[r2SCAN+rVV10] thallium mercury iodide Tl2HgI4 [Pbam, no. 55]: calculated smallest valence-to-conduction band separation at the same k-point = 1.70 eV
[HSE06 hybrid DFT] AlSi2Te5Tl [P1, no. 1]: calculated smallest valence-to-conduction band separation at the same k-point = 1.36 eV
[HSE06 hybrid DFT] sodium bismuth gallium oxide NaBiGa2O6 [R3, no. 146]: calculated smallest valence-to-conduction band separation at the same k-point = 2.31 eV
[DFT (PBE)] spinel Li2MoO4: calculated smallest valence-to-conduction band separation at the same k-point = 3.93 eV
[HSE06 hybrid DFT] calcium iodide CaI2 [P-3m1, no. 164]: calculated smallest valence-to-conduction band separation at the same k-point = 5.23 eV
[HSE06 hybrid DFT] rubidium lutetium fluoride RbLu2F7 [C2/m, no. 12]: calculated smallest valence-to-conduction band separation at the same k-point = 9.03 eV
[HSE06 hybrid DFT] CsCuCd2Se3 [P42/mmc]: calculated smallest valence-to-conduction band separation at the same k-point = 0.79 eV, crystal density = 5.38 g/cc
[HSE06 hybrid DFT] zinc indium gallium telluride ZnInGaTe4 [I-4, no. 82]: calculated smallest valence-to-conduction band separation at the same k-point = 1.80 eV, crystal density = 5.54 g/cc
[HSE06 hybrid DFT] NaY2CuS4 [Cmcm]: calculated smallest valence-to-conduction band separation at the same k-point = 2.00 eV
[HSE06 hybrid DFT] As2O3 [Cc, no. 9]: calculated smallest valence-to-conduction band separation at the same k-point = 5.38 eV [experiment: As2O3 (monoclinic, P21/c): band gap 4.0 eV]
[HSE06 hybrid DFT] ordered RbI0.75Br0.25 [R-3m, no. 166]: calculated smallest valence-to-conduction band separation at the same k-point = 4.95 eV
[HSE06 hybrid DFT] Cs5AuSe2 [Cm]: calculated smallest valence-to-conduction band separation at the same k-point = 2.31 eV, crystal density = 4.17 g/cc, E_compound − E_competing phases = 71 meV/atom
[r2SCAN meta-GGA] iron ruthenium telluride FeRuTe4 [P2/m, no. 10]: calculated smallest valence-to-conduction band separation at the same k-point = 1.07 eV
[r2SCAN+rVV10] H4P2O7 [P1], no spin: calculated smallest valence-to-conduction band separation at the same k-point = 6.64 eV
[HSE06 hybrid DFT] calcium indium aluminum telluride CaInAlTe4 [I-4, no. 82]: calculated smallest valence-to-conduction band separation at the same k-point = 2.91 eV
[HSE06 hybrid DFT] barium rhodium hydride Ba2RhH5 [I4mm, no. 107]: calculated smallest valence-to-conduction band separation at the same k-point = 0.93 eV
[r2SCAN+rVV10] Cu2MnSe4Si [I-42m, no. 121]: calculated smallest valence-to-conduction band separation at the same k-point = 1.17 eV
[r2SCANh] thallium molybdenum oxide Tl2MoO4 [R3, no. 146]: calculated smallest valence-to-conduction band separation at the same k-point = 4.89 eV, crystal density = 5.28 g/cc, E_compound − E_competing phases = 55 meV/atom
[r2SCAN+rVV10] CLiNO [Cm, no. 8]: calculated smallest valence-to-conduction band separation at the same k-point = 5.89 eV
[HSE06 hybrid DFT] Rb2TiI6 [Fm-3m]: calculated smallest valence-to-conduction band separation at the same k-point = 1.74 eV
[HSE06+D3] Hf2SSe5Sn2 [Pmn2_1, no. 31]: calculated smallest valence-to-conduction band separation at the same k-point = 1.26 eV, crystal density = 6.80 g/cc, E_compound − E_competing phases = 30 meV/atom
[r2SCAN meta-GGA] potassium calcium tin oxide K2CaSnO4 [P2/m, no. 10]: calculated smallest valence-to-conduction band separation at the same k-point = 2.69 eV
[HSE06 hybrid DFT] barium zinc sulfide Ba2ZnS3 [C2/m, no. 12]: calculated smallest valence-to-conduction band separation at the same k-point = 3.11 eV [experiment: Ba2ZnS3 (Pnma): band gap 3.18 eV (powder, optical absorption spectrum)]
[HSE06 hybrid DFT] BC4SSi4 [P3m1, no. 156]: calculated smallest valence-to-conduction band separation at the same k-point = 4.25 eV